First-principles data

monoclinic CdAl2O4 [P21/m, #11], (001) biaxial strain, ε = -2%
functional: DFT (r2SCAN)
longest Cd–neighbour distance in the first coordination sphere: 2.542 Å
lattice strain perpendicular to the (001) planes: 1.384 %

orthorhombic Zn5CuSiO8 [Immm, #71]
functional: DFT (r2SCAN)
remark: doubtful: two programs disagree under PBEsol
highest spin moment of any atom: 0.625 Bohr magnetons

La6PAs5 [C2/m], +3% shear strain between [001] and [010]
functional: PET-MAD-S 1.6 (machine-learned potential)
E_strained − E_unstrained: 3.779 meV/atom
stress in shear: 1.375 GPa

cubic NbSe2 [Pa-3, #205]
functional: DFT (LDA)
Debye temperature derived from elastic moduli: 261.6 K
expt.: NbSe2 (layered hexagonal, P63/mmc): Debye temperature 224 K (single crystal, calorimetric, specific heat)